Simulation summary

In4BPSb4 (R3m, no. 160) / DFT-PBEsol / density: 5.479 g/cm³ / mean distance to the nearest neighbour: 2.609 Å / lattice constant a: 4.381 Å / lattice constant c: 54.06 Å / mean distance from the B site to its 4 nearest neighbours: 2.488 Å
VSSe (P63mc, no. 186) / r2SCAN+rVV10 / magnetic moment: 0.34 μB/atom
FeIr3 (Fmmm, no. 69) / DFT-HSE06 / calculated band gap: 0.00 eV
Y3ScO6 (R-3), -2% uniaxial strain along [11-20] / MACE-MPA-0 (machine-learned potential) / volume: 14.4 Å³/atom
KAu2PSe4 (I222, no. 23), external pressure of 4.5 GPa / DFT-HSE06 / longest distance from P to its first shell of neighbours: 2.209 Å / change in volume: -17.68 %
LaFeF6 (Fm-3m), +0.8% biaxial strain in the (110) plane / PET-OMat-S (machine-learned potential) / energy relative to the unstrained cell: 0.867 meV/atom / mean in-plane stress, positive in tension: 0.872 GPa
Al8P5Sb3 (Pm, no. 6), ε_biax = +2.25% in the (010) plane / r2SCAN+D4+SOC / calculated band gap: 0.59 eV
SnGeSi (P3m1, no. 156), ε_biax = -1% in the (0001) plane / SevenNet-l3i5 (machine-learned potential) / volume: 25.7 Å³/atom
LaY4Ta2O12 (Cm, no. 8) / WC (remark: doubtful: it includes the strain energy of another functional's geometry) / formation energy: -3.48 eV/atom
MgGa2SnN4 (Pmm2, no. 25) / HISS / elastic Debye temperature: 573.0 K
SrCo2CuO4 (P4/mmm, no. 123) / DFT-r2SCAN (remark: doubtful) / bulk modulus: 92 GPa
Sc3ZrO (Pm-3m) / DFT-PBEsol / bulk modulus: 97 GPa
ZnPb2HgS4 (P-42m, no. 111) / DFT (LDA) / volume: 27.4 Å³/atom
LaEuPo2 (P4/mmm), +1.5% shear strain between [001] and [100] / DFT-HSE06 / calculated band gap: 0.00 eV
Mn3AgN (P-4m2, no. 115) / MACE-MPA-0 (machine-learned potential) (remark: doubtful) / formation energy: -0.12 eV/atom
Cu2AgZn (P4/mmm, no. 123) / DFT-r2SCAN / density: 9.295 g/cm³ / mean distance to the nearest neighbour: 2.551 Å / lattice constant a: 2.949 Å / lattice constant c: 6.168 Å / mean distance from the Cu site to its 13 nearest neighbours: 2.719 Å
MnAuF6 (R-3) / DFT (LDA) / magnetic moment: 0.25 μB/atom
SrAg2Y (Fm-3m) / PET-OMat-S (machine-learned potential) / bulk modulus: 44 GPa
M'-yttrium orthotantalate, shear strain of +4.5% between the [010] and [100] directions / DFT-HSE06 / mean distance to the nearest neighbour: 1.969 Å / shortest distance from Ta to its first shell of neighbours: 1.862 Å / longest distance from Ta to its first shell of neighbours: 2.240 Å
Sc2Te3 (scandium sesquitelluride) (P21/m, no. 11) / SevenNet-0 (machine-learned potential) / lowest optical phonon at the zone centre (negative if imaginary): 42.52 cm⁻¹
ZrTe2 (zirconium(IV) telluride) (Fd-3m, no. 227), fixed TiTe2 cell / DFT-r2SCAN / lowest optical phonon at the zone centre (negative if imaginary): 64.90 cm⁻¹
BrCl (bromine(I) chloride) (Cmcm, no. 63), ε_biax = -1% in the (100) plane / rVV10 (remark: doubtful: it relaxed to a cell whose proportions differ from the given one's by over 8%) / energy relative to the unstrained cell: 0.897 meV/atom / mean in-plane stress, positive in tension: -0.494 GPa
1T-molybdenum(IV) telluride (P-3m1, no. 164) / PBEsol+DMFT / calculated band gap: 0.00 eV [experiment: MoTe2 (2H): band gap = 1.0 eV (approximate value)]
cubic spinel zinc orthogermanate (Fd-3m, no. 227) / DFT-r2SCAN / mean electronic relative permittivity: 4.124 / long-wavelength refractive index (mean over directions): 2.031 / birefringence (extraordinary less ordinary index): 0.000 [experiment: Zn2GeO4 (hexagonal, R-3): refractive index = 1.802 (at 589 nm, along c)]
GaB4N3P2 (Imm2, no. 44) / PBE0 / calculated band gap: 2.52 eV
Zr3MoIn2C2 (P3m1) / PET-MAD-S 1.6 (machine-learned potential) / formation energy: -0.66 eV/atom
BeZn3S2Se2 (Cmm2, no. 35), under biaxial strain of +1% in the (001) plane, other dimensions fixed / DFT-r2SCAN / energy relative to the unstrained cell: 2.014 meV/atom / mean in-plane stress, positive in tension: 1.602 GPa
Rb2InSbI6 (R3), at 1 GPa / DFT-r2SCAN (remark: without LO-TO splitting) / highest zone-center phonon: 117 cm-1
Zr6AlGa2N3 (C2/m, no. 12) / MACE-MPA-0 (machine-learned potential) / lowest optical phonon at the zone centre (negative if imaginary): 84.06 cm⁻¹
zinc blende aluminum monophosphide / DFT-PBEsol / mean lattice thermal conductivity at 300 K: 84.99 W/(m K) / mean lattice thermal conductivity at 300 K with a single isotope of each element: 84.99 W/(m K) [experiment: thermal conductivity = 0.9 W/(cm K) (zincblende)]
RuPd2NiGe2 (P-4m2, no. 115), +0.5% [001] uniaxial strain / HISS / density of states within about 0.2 eV of the Fermi level: 0.433 states/eV per atom
wurtzite zinc telluride / Stillinger-Weber (force field) / volume: 28.4 Å³/atom [experiment: volume = 27.59 Å³/atom (diffraction)]